Mg2GaVP4 [I-4] | GGA-PBEsol | volume per atom: 21.8 Å³/atom
wurtzite tin monocarbide, +1.5% (0001) biaxial strain | GGA-PBE | volume per atom: 16.8 Å³/atom
ScGeSbTe4 [I-4m2], +0.75% (001) biaxial strain | PET-OMAD-S (machine-learned potential) | volume per atom: 29.8 Å³/atom
CdPb4S5 [P-6m2] | GGA-PBEsol | volume per atom: 29.9 Å³/atom
HgZnS2 [P63mc] | r2SCAN+D3(BJ) | volume per atom: 22.3 Å³/atom
ZrGe3Si2N8 [C2], -1.5% biaxial strain in the (001) plane | GGA-PBEsol | volume per atom: 11.0 Å³/atom
MnFe2Ni [P4/mmm], uniaxial strain ε = +1% along [001] | CHGNet 0.3.0 (machine-learned potential) | volume per atom: 10.6 Å³/atom
ScLuO3 [P3m1] | GGA-PBEsol | volume per atom: 11.5 Å³/atom
BiFeO3 [R3c] | GGA-PBEsol (remark: not the ground state; doubtful) | volume per atom: 11.4 Å³/atom; vs observed: volume = 12.36 Å³/atom (296 K, diffraction)
high tridymite (silicon(IV) oxide) | r²SCAN | volume per atom: 16.9 Å³/atom; vs observed: volume = 15.23 Å³/atom (diffraction)
K2AgSbS4 [Fddd] | GGA-PBE | volume per atom: 30.3 Å³/atom; vs observed: K2AgSbS4 (Pnn2): volume = 27.04 Å³/atom (diffraction)
Ni3Pb2Se2 shandite, +1.5% (10-10) biaxial strain | GGA-PBE | volume per atom: 20.1 Å³/atom; vs observed: unstrained Ni3Pb2Se2 (R-3m): volume = 18.59 Å³/atom (diffraction)
IrRuNi2Si4 [Pm] | GGA-PBEsol | volume per atom: 12.8 Å³/atom
LaSbIn2O6 [P-3m1] | PET-OMAD-S (machine-learned potential) | volume per atom: 15.3 Å³/atom
PtPdNi2 [I4/mmm] | EAM (force field) | volume per atom: 12.8 Å³/atom
Ga3SeS2 [C2/m], +1.6% (010) biaxial strain | PET-MAD-S 1.6+D3(BJ) (machine-learned potential) | volume per atom: 23.0 Å³/atom
CaMnSi [P4/nmm] | MACE-MPA-0 (machine-learned potential) (remark: doubtful: it relaxed to a cell whose proportions differ from the given one's by over 8%) | volume per atom: 20.7 Å³/atom; vs observed: volume = 20.82 Å³/atom (diffraction)
ZrTiN2 [R-3m], -3.6% uniaxial strain along [11-20] | GGA-PBE | volume per atom: 10.7 Å³/atom
Mg5Fe2Ge5 [Cmcm] | GGA-PBE | volume per atom: 18.2 Å³/atom
Ga2AlAs3 [P3m1] | LDA | volume per atom: 22.2 Å³/atom
Zn2SSe [P3m1] | Stillinger-Weber (force field) | volume per atom: 21.4 Å³/atom
GaSbSeTe2 [Imm2] | GGA-PBE | volume per atom: 28.0 Å³/atom
rock-salt hafnium(IV) carbide, +1% (001) biaxial strain | GGA-PBE | volume per atom: 12.7 Å³/atom
W3NbGeSi7 [Imm2] | SevenNet-0 (machine-learned potential) | volume per atom: 14.3 Å³/atom
AgCuGa2Se4 [I-4], at 1.5 GPa | GGA-PBEsol | volume per atom: 22.6 Å³/atom
CdAuSb [P4/nmm] | LDA | volume per atom: 24.0 Å³/atom
Ba2ZrTiO6 [P4mm] | GGA-PBEsol | volume per atom: 13.6 Å³/atom
Cd7ZnS8 [P3m1], -0.8% biaxial strain in the (11-20) plane | PET-OMat-S (machine-learned potential) | volume per atom: 25.2 Å³/atom
rock-salt GeSe [Fm-3m] | GGA-PBE | volume per atom: 22.9 Å³/atom; vs observed: GeSe (Pnma): volume = 22.57 Å³/atom (diffraction)
LiSbO2 [P3m1] | PBE+D3(BJ) | volume per atom: 14.8 Å³/atom
SnBi2Te4 [I-4m2] | r²SCAN | volume per atom: 35.4 Å³/atom
FeCoPdNi [Pmmm], -2% uniaxial strain along [100] | GGA-PBEsol | volume per atom: 11.7 Å³/atom